{"formula": "TiPtSn", "sg": "F-43m", "case": "on the lattice of TiPtGe", "xc": "DFT (r2SCAN)", "nearest-neighbor distance averaged over all atoms [Å]": 2.576, "mean Sn-site bond distance (CN = 4) [Å]": 2.576}
{"formula": "SnGe", "sg": "P-3m1, No. 164", "case": "1 GPa", "xc": "DFT (r2SCAN)", "(ρλ)_ab [10⁻¹⁶ Ω m²]": 43.96, "ρ × λ parallel to the c axis [10⁻¹⁶ Ω m²]": 93.40}
{"formula": "Ga2PSb", "sg": "Cm, No. 8", "xc": "DFT-PBEsol", "computed energy gap [eV]": 0.34}
{"formula": "AgGaGe5", "sg": "P4/mmm", "xc": "N12", "V/N [A^3/atom]": 18.8}
{"formula": "ZnSiN2 (zinc silicon nitride)", "sg": "R3m, No. 160", "case": "5 GPa", "xc": "PBEsol on HSE06 bands + SOC", "remark": "doubtful", "μh,c (300 K) [cm²/(V s)]": 13.15}
{"formula": "WRu", "sg": "Pmma, No. 51", "case": "constrained to the WPt lattice", "xc": "DFT (r2SCAN)", "electronic DOS in a window of about ±0.2 eV centered on the Fermi energy [states/eV per atom]": 1.218, "avg. Fermi velocity vF [10⁵ m/s]": 3.472}
{"formula": "TaWMo2Si8", "sg": "Pmmm", "xc": "optB88-vdW", "electronic DOS in a window of about ±0.4 eV centered on the Fermi energy [states/eV per atom]": 0.227}
{"formula": "AgGa4AlSe8", "sg": "P-42m, No. 111", "xc": "DFT (r2SCAN)", "V/N [A^3/atom]": 25.0}
{"formula": "KScSTe", "sg": "R3m, No. 160", "xc": "DFT (r2SCAN)", "V/N [A^3/atom]": 27.4}
{"formula": "GaIn3As2BiSb", "sg": "Cm, No. 8", "xc": "PET-OMat-S (machine-learned potential)", "remark": "without LO-TO splitting", "highest Γ-point phonon frequency [cm⁻¹]": 223}
{"formula": "ZrNb2W3", "sg": "P4/mmm", "case": "on the lattice of MoNb2W3", "xc": "PET-MAD-S 1.6 (machine-learned potential)", "wavenumber of the lowest-lying optical phonon at the Brillouin zone centre (negative if imaginary) [cm⁻¹]": 72.01}
{"formula": "MgAg5", "sg": "F-43m, No. 216", "xc": "HISS", "computed energy gap [eV]": 0.00}
{"formula": "Ta3Cr2", "sg": "I4/mmm, No. 139", "case": "constrained to the Ta3Mo2 lattice", "xc": "SCAN", "electronic DOS in a window of about ±0.2 eV centered on the Fermi energy [states/eV per atom]": 1.293}
{"formula": "CsLuO2", "sg": "P63/mmc", "xc": "DFT (LDA)", "remark": "without LO-TO splitting", "highest Γ-point phonon frequency [cm⁻¹]": 489}
{"formula": "Cd4Zn2SeS3Te2", "sg": "C2", "case": "-4.5% biaxial strain in the (001) plane, other dimensions held", "xc": "MACE-MPA-0 (machine-learned potential)", "wavenumber of the lowest-lying optical phonon at the Brillouin zone centre (negative if imaginary) [cm⁻¹]": 13.19}
{"formula": "Cd4Zn2Se5Te", "sg": "P3m1, No. 156", "case": "0.5 GPa", "xc": "DFT-PBEsol", "remark": "without LO-TO splitting", "highest Γ-point phonon frequency [cm⁻¹]": 219}
{"formula": "Zr2AuAl3", "sg": "R-3m", "xc": "r2SCAN+SOC", "electronic DOS in a window of about ±0.2 eV centered on the Fermi energy [states/eV per atom]": 0.656}
{"formula": "MgSnO3", "sg": "P21/m", "xc": "rVV10", "wavenumber of the lowest-lying optical phonon at the Brillouin zone centre (negative if imaginary) [cm⁻¹]": 82.63}
{"formula": "CuAlS2 (copper aluminum sulfide)", "sg": "P6_3/mmc, No. 194", "case": "+2.4% [11-20] uniaxial strain", "xc": "DFT (r2SCAN)", "V/N [A^3/atom]": 18.8, "experiment": "unstrained CuAlS2 (I-42d): volume = 18.57 Å³/atom (diffraction)"}
{"formula": "chalcopyrite zinc tin arsenide", "case": "-2.4% [001] uniaxial strain", "xc": "DFT (r2SCAN)", "ΔE vs. the undeformed cell [meV atom⁻¹]": 2.843, "uniaxial normal stress (compression negative) [GPa]": -1.478}
{"formula": "HfTaNbCu", "sg": "F-43m, No. 216", "xc": "hybrid DFT (HSE06)", "electronic DOS in a window of about ±0.2 eV centered on the Fermi energy [states/eV per atom]": 0.660, "avg. Fermi velocity vF [10⁵ m/s]": 4.266, "G_Hill [GPa]": 57.73, "isotropic Young's modulus in the Voigt–Reuss–Hill (VRH) scheme [GPa]": 154.3, "single-crystal elastic constant C11 [GPa]": 210.3, "single-crystal elastic constant C12 [GPa]": 130.4}
{"formula": "HfSeH2", "sg": "Pmn2_1, No. 31", "case": "-2% [100] uniaxial strain", "xc": "DFT (r2SCAN)", "longest center-to-vertex distance in the H coordination polyhedron [Å]": 2.141, "mean transverse strain ε_trans [%]": 0.336}
{"formula": "fluorite-type cobalt disilicide", "sg": "Fm-3m, No. 225", "case": "applied [110]–[001] shear of +6.75%", "xc": "DFT (LDA)", "electronic DOS in a window of about ±0.2 eV centered on the Fermi energy [states/eV per atom]": 0.346, "avg. Fermi velocity vF [10⁵ m/s]": 7.231, "ΔE vs. the undeformed cell [meV atom⁻¹]": 17.48, "shear stress component [GPa]": 6.540}
{"formula": "ScNaS2", "sg": "R-3m, No. 166", "case": "constrained to the ScInS2 lattice", "xc": "DFT (LDA)", "computed energy gap [eV]": 1.28}